DFT results

Within r2SCAN+rVV10, Mo₂Sb₃P₂ (Pmm2) is found to have a density of 6.95 g/cm3, a ΔE vs. competing phases of 49 meV/atom, an E_coh of 4.29 eV atom⁻¹ and a N(EF) of 0.43 per eV per atom.
Within r2SCAN+rVV10, the lanthanum cobalt sulfide La₂Co₂S₅ (P-4m2) is found to have a calculated energy gap of 0.2 eV.
Li₃Be₂(PO₄)F₄ (P-4) was studied in r2SCAN, where its density equals 2.47 g/cm3, its ΔE vs. competing phases equals 42 meV/atom and its E_coh equals 5.16 eV atom⁻¹.
potassium metavanadate (KVO₃) (Pbcm) was studied in r2SCAN, where its cell volume per atom equals 16 Å3/atom. As measured, KVO3 (Pbcm) has a volume of 15.87 Å³/atom (diffraction).
Within r2SCAN, the rhodium oxide Rh₄O₃ (P-4m2) is found to have a density of 9.40 g/cm3, a ΔE vs. competing phases of 75 meV/atom, an E_coh of 4.89 eV atom⁻¹ and a N(EF) of 0.69 per eV per atom.
barium monoferrite (BaFe₂S₄) was studied in r2SCAN, where its maximum local magnetic moment equals 3.16 Bohr magnetons and its volume magnetization μ0M equals 0.00 T.
Within r2SCAN, intermetallic MoRh₇ (P-6m2) is found to have an incompressibility of 285 GPa.
Within r2SCAN+rVV10, the bismuth copper indium selenide BiCuInSe₄ (Imma) is found to have a calculated energy gap of 0.0 eV.
ordered Sn₀.₂₅Ge₀.₂₅Si₀.₅ (P-1) was studied in r2SCAN, where its cell volume per atom equals 24 Å3/atom.
Within r2SCAN, Cu3SiO5 (C2) is found to have a magnetization M of 0.0 Bohr magnetons per atom.
Within HSE06, K₁₂Ga₅Ge₇H₄₁ (Pm) is found to have a calculated energy gap of 3.6 eV.
MoSbO₅ (P2₁/c) was studied in r2SCAN+rVV10 (remark: the magnetic order is undecided), where its magnetization M equals 0.1 Bohr magnetons per atom.
the scandium zirconium sulfide Sc₄Zr₅S₉ (P-6m2) was studied in r2SCAN+rVV10, where its incompressibility equals 132 GPa.
the strontium zinc cobalt oxide Sr₂ZnCoO₄ (Cmc2₁) was studied in r2SCAN+U, where its magnetization M equals 0.0 Bohr magnetons per atom.
the lutetium molybdenum germanide LuMoGe (I4/mmm) was studied in r2SCAN, where its formation energy from the elements equals -0.5 eV atom⁻¹.
Within r2SCAN+rVV10, Cu₂CSe₃ (C2) is found to have a density of 5.33 g/cm3, a ΔE vs. competing phases of 100 meV/atom, an E_coh of 4.05 eV atom⁻¹ and a N(EF) of 0.40 per eV per atom.